First-principles data

BaPb3 in Pm-3m by PET-OMAD-S (machine-learned potential) -> average volume per atom 32.0 Å³/atom
ordered Sc₀.₅In₀.₅N in P3m1 by r²SCAN -> average volume per atom 14.9 Å³/atom
zirconium tin oxide (ZrSnO₄) in I4₁/a by GGA-PBE (remark: doubtful) -> average volume per atom 11.7 Å³/atom
lanthanum orthoantimonate (LaSbO₄) in Pbcn by GGA-PBEsol -> average volume per atom 15.0 Å³/atom
germanium (Ge) by LDA -> average volume per atom 22.8 Å³/atom; vs measured: volume 22.64 Å³/atom (298 K, diffraction)
cubic perovskite CaSnO3 in Pm-3m by r²SCAN -> average volume per atom 13.0 Å³/atom; vs measured: volume 10.97 Å³/atom (diffraction)
SbAsI6 in R3 by MACE-MPA-0+D3(BJ) (machine-learned potential) -> average volume per atom 37.6 Å³/atom
hexagonal diamond Si in P63/mmc by PET-OMat-S (machine-learned potential) -> average volume per atom 20.4 Å³/atom; vs measured: Si (Fd-3m): volume 20.02 Å³/atom (298 K, diffraction)